crystal, symmetry, observed, functional, remark, result
monoclinic Tl2Hg3Te4, C2/c, -, "r2SCAN+rVV10, corrected for spin-orbit coupling", -, E_f -0.22 eV atom⁻¹
monoclinic Bi2CdS4, C2/m, -, rev-vdW-DF2, -, calculated energy gap 1.25 eV
siderite (FeCO3), R-3c, "C33 125 GPa (by Brillouin spectroscopy), C44 41 GPa (by Brillouin spectroscopy), C66 59 GPa (give or take 3, by Brillouin spectroscopy)", DFT (r2SCAN), -, elastic stiffness c33 146 GPa; elastic stiffness c44 40.7 GPa; elastic stiffness c66 53.9 GPa
KPb2Cl5, P21/c, "shear modulus 11.1 GPa (monoclinic, G55 component), Young's modulus 29.9 GPa (E1, approximate)", DFT (r2SCAN), it relaxed far from the starting structure, shear modulus (isotropic average) 12.1 GPa; polycrystalline elastic modulus E 31.2 GPa; Poisson coefficient ν in the isotropic approximation 0.288; elastic stiffness c11 44.3 GPa; elastic stiffness c12 17.8 GPa; elastic stiffness c13 20.4 GPa